Calculated properties

| Crystal | Symmetry | System | Theory | Remark | Result | measured |
|---|---|---|---|---|---|---|
| ZrTiSn2S8 | - | sheet, +1.5% biaxial strain in its plane | GGA-PBEsol | - | nearest-neighbor distance averaged over all atoms 2.469 angstrom; thickness between the outermost atoms 2.884 angstrom; smallest first-neighbour distance of titanium 2.374 angstrom; longest Ti bond length in the first coordination shell 2.575 angstrom | - |
| TiSi<sub>3</sub>O<sub>8</sub> | Cmmm | - | r2SCAN meta-GGA | - | heat of formation -2.96 eV/atom | - |
| perovskite BaSnO<sub>3</sub> | - | - | DFT-LDA | - | volume per atom 13.7 Å³ per atom | volume = 13.87 Å³/atom (diffraction) |
| ordered Sc<sub>0.5</sub>In<sub>0.25</sub>Ga<sub>0.25</sub>N | I4/mmm | - | GGA-PBE | - | volume per atom 11.5 Å³ per atom | - |
| CsSnClI2 | Pmmm | - | PET-OMat-S (machine-learned potential) | - | lowest zone-centre optic mode frequency (negative when imaginary) -89.59 cm^-1 | - |
| ordered Mg<sub>0.25</sub>Zn<sub>0.75</sub>O | Amm2 | uniaxial strain ∥ [010]: -2.4% | GGA-PBEsol | - | longest O bond length in the first coordination shell 1.980 angstrom; mean lateral strain ε<sub>lat</sub> 0.854 % | - |
| Cu<sub>2</sub>InScO<sub>4</sub> | P-3m1 | - | PBE+U+D3(BJ) | doubtful | m<sub>h</sub>* (harmonic average over directions) 1.951 m_0 | - |
| PtPdNiSi | Pmc2<sub>1</sub> | - | GGA-PBE | doubtful: it includes the strain energy of another functional's geometry | heat of formation -0.33 eV/atom | - |
| As | Cmce | uniaxial strain ∥ [001]: +1.5% | PBE+D3(BJ) | without LO-TO splitting | maximum zone-center phonon frequency (no LO-TO splitting) 254 cm^-1 | unstrained As (orthorhombic black-phosphorus type, Cmce): highest zone-centre phonon = 257.9 cm⁻¹ (polarised Raman spectroscopy) |
| CdMnTe2 | R3m | - | r2SCAN meta-GGA | not the ground state | highest spin moment of any atom 4.344 Bohr magnetons | - |
| Si4GeC3 | P-43m | +1% biaxial strain in the (001) plane | CHGNet 0.3.0 (machine-learned potential) | - | volume per atom 12.8 Å³ per atom | - |
| CoAlNi | P3m1 | - | EAM (force field) | doubtful: it relaxed to a cell whose proportions differ from the given one's by over 8% | bulk modulus B 88 GPa | - |
| IrCoNiSi<sub>6</sub> | I4mm | - | r2SCAN meta-GGA | doubtful: it includes the strain energy of another functional's geometry | heat of formation -0.45 eV/atom | - |
| Ge<sub>5</sub>C<sub>7</sub> | Cm | (010) in-plane biaxial strain of -0.75% | PET-OMAD-S (machine-learned potential) | - | E<sub>strain</sub> 0.899 meV/atom; mean biaxial stress (tension positive) -1.579 GPa | - |
| FeCo<sub>2</sub>Pd | P4mm | biaxially strained by +3.6% in the (110) plane, cell otherwise fixed | GGA-PBE | - | density of states within about 0.2 eV of the Fermi energy 0.933 states/eV per atom; average v<sub>F</sub> 3.191 10⁵ m/s; electron spin polarization in an energy window around E<sub>F</sub> -64.15 %; highest spin moment of any atom 2.895 Bohr magnetons; mean biaxial stress (tension positive) 11.77 GPa | - |
| LiSbSe<sub>2</sub> | Cmme | - | r2SCAN meta-GGA | - | density ρ 5.122 g/cm3; nearest-neighbor distance averaged over all atoms 2.807 angstrom; a 8.032 angstrom; b 11.51 angstrom; lattice constant c 8.040 angstrom | - |
| ordered Ga<sub>0.5</sub>Al<sub>1.5</sub>O<sub>3</sub> | Cm | (001) in-plane biaxial strain of +1.5% | HSE06@PBE | - | computed smallest direct gap 5.662 eV | Ga0.5Al1.5O3 (alloy, R-3c): band gap = 7.88 eV (film, XPS energy-loss onset) |
| ordered Sn<sub>0.125</sub>Ge<sub>0.875</sub> | Amm2 | uniaxial strain ∥ [100]: -1% | optB88-vdW | - | volume per atom 25.9 Å³ per atom | - |
| Mg4Se3S5 | P1 | - | MACE-MPA-0 (machine-learned potential) | without LO-TO splitting | maximum zone-center phonon frequency (no LO-TO splitting) 440 cm^-1 | - |
| Co2AgPd | P2/m | no spin | GGA-PBEsol | - | density of states within about 0.4 eV of the Fermi energy 2.119 states/eV per atom; ΔE vs. the FM-initialized calculation 337.1 meV per Co atom | - |
| Bi<sub>2</sub>O<sub>2</sub>Te | R3m | under an applied pressure of 2 GPa | rev-vdW-DF2 | - | volume per atom 20.7 Å³ per atom | - |
| TiSiC2 | R3m | - | PET-OMat-S+D3(BJ) (machine-learned potential) | - | bulk modulus B 181 GPa | - |
| PbSi<sub>7</sub>C<sub>8</sub> | P3m1 | - | SevenNet-0 (machine-learned potential) | - | VRH shear modulus G 102.3 GPa; modulus of elasticity (Hill average) 257.2 GPa; second-order elastic constant C<sub>11</sub> 319.5 GPa; second-order elastic constant C<sub>12</sub> 116.8 GPa; second-order elastic constant C<sub>13</sub> 88.05 GPa; second-order elastic constant C<sub>33</sub> 368.2 GPa | - |
| InGa<sub>3</sub>Al<sub>2</sub>P<sub>6</sub> | Cm | fixed InGa<sub>3</sub>Al<sub>2</sub>As<sub>6</sub> cell | GGA-PBE | - | nearest-neighbor distance averaged over all atoms 2.489 angstrom; P-site bond length averaged over the 4 nearest neighbours 2.520 angstrom | - |
| α-Sn | Fd-3m | - | r2SCAN+rVV10 | - | volume per atom 34.9 Å³ per atom | volume = 34.19 Å³/atom (diffraction) |
| MgSiO<sub>3</sub> | Cm | - | GGA-PBEsol | - | m<sub>e</sub>* 0.39 m_0 | - |
| Y<sub>2</sub>InN<sub>3</sub> | P-3m1 | - | DFT-LDA | - | heat of formation -1.46 eV/atom | - |
| NbAg<sub>3</sub> | Pm-3m | - | GGA-PBE | - | heat of formation 0.58 eV/atom | - |
| ordered Si<sub>0.5</sub>Ge<sub>0.5</sub> | P3m1 | (0001) in-plane biaxial strain of +0.75% | GFN1-xTB (tight binding) | - | volume per atom 23.4 Å³ per atom | - |
| HfTa<sub>2</sub>MoC<sub>4</sub> | R3m | - | r2SCAN meta-GGA | - | a 3.166 angstrom; lattice constant c 31.03 angstrom; density ρ 12.65 g/cm3; nearest-neighbor distance averaged over all atoms 2.227 angstrom; smallest first-neighbour distance of hafnium 2.268 angstrom; longest Hf bond length in the first coordination shell 2.288 angstrom | - |
| ordered InSe<sub>0.75</sub>S<sub>0.25</sub> | P3m1 | (0001) in-plane biaxial strain of +2% | PBE+D3(BJ) | - | volume per atom 28.9 Å³ per atom | - |
| ordered Al<sub>0.25</sub>Ga<sub>0.75</sub>As<sub>0.25</sub>P<sub>0.75</sub> | R3m | - | r2SCAN meta-GGA | - | heat of formation -0.55 eV/atom | - |